Computed values

CrCoPd2 [P4/mmm, tetragonal]
functional: DFT (r2SCAN)
remark: without LO-TO splitting
top optical phonon: 245 cm⁻¹

ordered SrSe0.5Te0.5 [R-3m, rhombohedral]
functional: hybrid DFT (HSE06)
calculated smallest direct gap: 3.249 eV

CsRbV2P4 [F-43m, cubic]
functional: DFT (r2SCAN)
lowest optical phonon at the zone centre (negative if imaginary): 15.79 cm⁻¹

Ca2SnF8 [C2/m, monoclinic]
functional: hybrid DFT (HSE06)
calculated band gap: 7.08 eV

Au3SnSb2 [Fmmm, orthorhombic]
functional: DFT-LDA
density of states within about 0.4 eV of the Fermi level: 0.455 states/eV per atom

MgCdHg2S4 [P3m1, trigonal]
functional: hybrid DFT (HSE06)
calculated smallest direct gap: 1.318 eV

GaIn2B2N5 [Cm, monoclinic]
functional: DFT (r2SCAN)
volume: 10.2 Å³ per atom

SnMoS3Te [P3m1, trigonal]
functional: PBEsol+DMFT
largest lasting moment of a d shell in the paramagnet: 0.000 μB
largest instantaneous moment of a d shell: 1.747 μB
mass enhancement of the quasiparticles: 1.023

Sr3Lu4O9 [R32]
functional: DFT (PBEsol)
remark: without LO-TO splitting
top optical phonon: 668 cm⁻¹

NdRh2Pt3 [Cmmm]
functional: hybrid DFT (HSE06)
remark: doubtful
density of states within about 0.4 eV of the Fermi level: 0.521 states/eV per atom

CaPtZn2 [P4/mmm, tetragonal]
functional: DFT (PBEsol)
resistivity times mean free path, ρλ (in the basal plane): 10.46 10⁻¹⁶ Ω m²
resistivity times mean free path, ρλ (along c): 9.485 10⁻¹⁶ Ω m²
Poisson's ratio (Hill average): 0.347
longitudinal speed of sound in a polycrystal: 3.722 km/s
transverse speed of sound in a polycrystal: 1.803 km/s
elastic Debye temperature: 232.6 K

Cd7S2Se3Te2 [R3m, rhombohedral]
functional: Stillinger-Weber (force field)
bulk modulus: 51 GPa

Li2HgSiSe3Te [Cm, monoclinic]
functional: PET-OMat-S (machine-learned potential)
shear modulus (Hill average): 14.17 GPa
Young's modulus (Hill average): 36.86 GPa
highest zone-centre vibration of the computed cell: 406.8 cm⁻¹
Poisson's ratio (Hill average): 0.301
longitudinal speed of sound in a polycrystal: 3.217 km/s
transverse speed of sound in a polycrystal: 1.717 km/s

ordered Al0.4In0.6N [Imm2, orthorhombic]
functional: DFT (r2SCAN)
shear modulus (Hill average): 79.50 GPa
Young's modulus (Hill average): 205.6 GPa
Poisson's ratio (Hill average): 0.293
Vickers hardness (empirical estimate): 12.00 GPa
longitudinal speed of sound in a polycrystal: 6.819 km/s

CdSnSe2 [P4/mmm, tetragonal]
functional: SCAN+rVV10
density of states within about 0.2 eV of the Fermi level: 0.165 states/eV per atom
mean Fermi velocity: 7.667 10⁵ m/s

NiAl2 [Cmcm, orthorhombic]
functional: DFT (PBEsol)
volume: 13.1 Å³ per atom

YGaO2S [P4mm, tetragonal]
functional: SevenNet-0 (machine-learned potential)
bulk modulus: 89 GPa

Co4Ni [Immm, orthorhombic], biaxially strained by -1.2% in the (100) plane
functional: MEAM (force field)
lowest optical phonon at the zone centre (negative if imaginary): 128.8 cm⁻¹

LaNiRuSi2 [I-4m2]
functional: DFT (r2SCAN)
resistivity times mean free path, ρλ (along c): 10.39 10⁻¹⁶ Ω m²

La4PSbBi2 [P2/m, monoclinic]
functional: optB88-vdW
remark: doubtful: it includes the strain energy of another functional's geometry
energy of formation: -1.27 eV per atom

BeZn3SeTe3 [R3m, rhombohedral]
functional: GW (G0W0 from HSE06)
calculated smallest direct gap: 2.404 eV

Sc3YAl8 [P3m1]
functional: r²SCAN+SOC
volume: 18.5 Å³ per atom

Ba2HfPtO6 [Fm-3m, cubic]
functional: AM05
calculated band gap: 1.51 eV

ZrNbPd2Ga2 [Pm, monoclinic]
functional: HISS
calculated band gap: 0.00 eV

SrCaZnAs2 [Cmc2_1, orthorhombic]
functional: hybrid DFT (HSE06)
calculated smallest direct gap: 1.438 eV

VPd3 [Pm-3m, cubic]
functional: hybrid DFT (HSE06)
remark: doubtful
volume: 15.0 Å³ per atom
experiment: VPd3 (I4/mmm): volume = 14.34 Å³/atom (diffraction)

ZrTiPd [I4mm, tetragonal]
functional: DFT (PBEsol)
resistivity times mean free path, ρλ (mean over directions): 12.61 10⁻¹⁶ Ω m²
resistivity times mean free path, ρλ (in the basal plane): 11.74 10⁻¹⁶ Ω m²
resistivity times mean free path, ρλ (along c): 14.81 10⁻¹⁶ Ω m²
Poisson's ratio (Hill average): 0.358
longitudinal speed of sound in a polycrystal: 5.107 km/s
transverse speed of sound in a polycrystal: 2.403 km/s

K3AgCl4 [Cmmm, orthorhombic]
functional: DFT (PBEsol)
calculated smallest direct gap: 2.899 eV

SrCaAuSb [F-43m, cubic]
functional: DFT (r2SCAN)
volume: 28.6 Å³ per atom

MnRuPdAl [F-43m, cubic], keeping the MnRuNiAl lattice
functional: mBEEF
density of states within about 0.2 eV of the Fermi level: 0.491 states/eV per atom
mean Fermi velocity: 2.485 10⁵ m/s
spin polarisation near the Fermi level: 83.01 %
largest spin moment on one atom: 3.656 μB

hafnium disulfide [R-3m, rhombohedral], +1% strain along [0001], no Poisson relaxation
functional: HSE06+D3
calculated band gap: 1.87 eV
experiment: unstrained HfS2 (P-3m1): band gap = 2.02 eV (300 K, transmittance and thermoreflectance)

Rb2CdF2I2 [I4/mmm, tetragonal], biaxially strained by -1.5% in the (001) plane
functional: DFT (r2SCAN)
strain normal to the (001) plane: 0.900 %